| compound | space group | case | measured | functional | remark | result |
|---|---|---|---|---|---|---|
| TlInCuCl2Br2 | Cmmm, no. 65 | - | - | PET-MAD-S 1.6 (machine-learned potential) | - | largest normal-mode wavenumber at the simulation cell's Brillouin-zone center 275.5 cm-1; ΔE relative to the Cmcm configuration -0.660 meV atom⁻¹ |
| Sr2ScIn3O8 | R-3m | on the lattice of Sr2In3GaO8 | - | HSE06 | - | mean nearest-neighbour (NN) spacing 2.172 angstrom; average nearest-neighbor distance at the 6-coordinate Sc site 2.128 angstrom |
| MoRu4Cu | I422, no. 97 | cell parameters taken from MoCo4Cu | - | WC | - | mean density of states in a window of roughly ±0.2 eV centred on EF 0.985 states/eV per atom |
| CSi5 | R32, no. 155 | - | - | Tersoff (force field) | - | volume 15.8 A^3/atom |
| Na2LiAg3C6 | R32, no. 155 | - | - | PBEsol | doubtful: two programs disagree under PBEsol | onset energy of strong light absorption (abs. coeff. 10/μm) 2.771 eV; optical reflectivity at a wavelength of 589 nm 15.54 %; refractive index at a wavelength of 589 nm 2.301; imaginary refractive index (589 nm) 0.000 |
| Mo2O3 | R-3c | +1% uniaxial strain along [11-20] | - | PBEsol | - | mean density of states in a window of roughly ±0.2 eV centred on EF 0.160 states/eV per atom; E_strained − E_unstrained 0.925 meV atom⁻¹; axial stress under uniaxial loading (tensile positive) 3.064 GPa |
| Co4Cu5Ni | P2/m | - | - | r2SCAN | - | unit-cell parameter a 4.486 angstrom; unit-cell edge length b 2.442 angstrom; unit-cell parameter c 10.46 angstrom; mass density 9.066 g/cm³; mean nearest-neighbour (NN) spacing 2.432 angstrom; cell angle beta (conventional cell) 101.9 deg |
| Mg2CdZnS4 | P1, no. 1 | - | - | PBEsol | - | me* 0.19 m₀ |
| hexagonal WO3 | P6/mmm | +1% biaxial strain in the (11-20) plane | WO3 (P6/mmm): band gap = 2.81 eV (nanostructure, UV-vis diffuse reflectance) | HSE06 | - | calculated energy gap 1.66 eV |
| Ta4Nb2C3 | P3m1, no. 156 | - | - | r2SCAN | - | mean density of states in a window of roughly ±0.2 eV centred on EF 0.241 states/eV per atom; Hill-averaged shear modulus GH 137.3 GPa; isotropic Young's modulus in the Voigt–Reuss–Hill (VRH) scheme 350.2 GPa; second-order elastic constant C11 471.4 GPa; second-order elastic constant C12 165.1 GPa; second-order elastic constant C13 139.4 GPa |
| NbCo4Mo5 | P4/mmm | - | - | PET-OMat-S (machine-learned potential) | doubtful: it relaxed to a cell whose proportions differ from the given one's by over 8%; without LO-TO splitting | maximum zone-center phonon frequency (no LO-TO splitting) 233 cm-1 |
| Nb5W4Ta | P4/mmm, no. 123 | - | - | HSE06 | - | volume 16.9 A^3/atom |
| BaPb3 | R-3m, no. 166 | +0.8% biaxial strain parallel to (0001) | unstrained BaPb3 (Mg3In type, R-3m): density = 9.62 g/cm³ (single crystal, X-ray density, single-crystal X-ray diffraction); unstrained BaPb3 (R-3m): a = 7.291, c = 25.644 Å (diffraction) | r2SCAN | - | unit-cell parameter a 7.482 angstrom; unit-cell parameter c 25.68 angstrom; mass density 9.110 g/cm³; mean nearest-neighbour (NN) spacing 3.390 angstrom; shortest Pb–neighbor distance in the first coordination shell 3.195 angstrom; maximum first-shell bond length around lead 4.286 angstrom |
| Be2HgSSe2 | Cmc21 | - | - | r2SCAN | - | calculated energy gap 2.28 eV |
| CrFe2Te4 | C2/m | - | - | MACE-MPA-0 (machine-learned potential) | - | formation energy -0.06 eV per atom |
| IrAgCuAl5 | P3m1, no. 156 | - | - | M06-SX | - | mean density of states in a window of roughly ±0.2 eV centred on EF 0.211 states/eV per atom |
| Fe2Ni5Pd5 | Pmmm, no. 47 | Pmmm ordering, 33% unlike pairs | - | PBEsol | - | volume 12.4 A^3/atom |
| PdCu4Ag2In2 | C2/m, no. 12 | - | - | r2SCAN | - | average nearest-neighbor distance at the 12-coordinate Pd site 2.792 angstrom |
| Y4C3 | I-43d, no. 220 | - | - | WC | doubtful: it includes the strain energy of another functional's geometry | formation energy -0.37 eV per atom |
| Pb4CdS3Se2 | R3m, no. 160 | - | - | SevenNet-l3i5 (machine-learned potential) | - | volume 26.9 A^3/atom |
| C3H12AlN | R3m | - | - | r2SCAN+D3(BJ) | - | volume 9.0 A^3/atom |
| Fe3CoPdMn | P3m1, no. 156 | external pressure of 20 GPa | - | r2SCAN | - | unit-cell parameter a 4.007 angstrom; unit-cell parameter c 4.972 angstrom; mass density 9.312 g/cm³; mean nearest-neighbour (NN) spacing 2.404 angstrom; shortest Mn–neighbor distance in the first coordination shell 2.449 angstrom; maximum first-shell bond length around manganese 2.951 angstrom |
| HgZnO2 | R-3m, no. 166 | -0.8% biaxial strain parallel to (10-10) | - | PBEsol | doubtful: a label or description may not fit the structure that was computed | me* 0.37 m₀ |
| La3Ni4Ga2 | C2/m, no. 12 | - | - | r2SCAN | - | unit-cell parameter a 10.25 angstrom; unit-cell edge length b 4.218 angstrom; unit-cell parameter c 8.212 angstrom; mass density 7.480 g/cm³; mean nearest-neighbour (NN) spacing 2.595 angstrom; cell angle beta (conventional cell) 98.54 deg |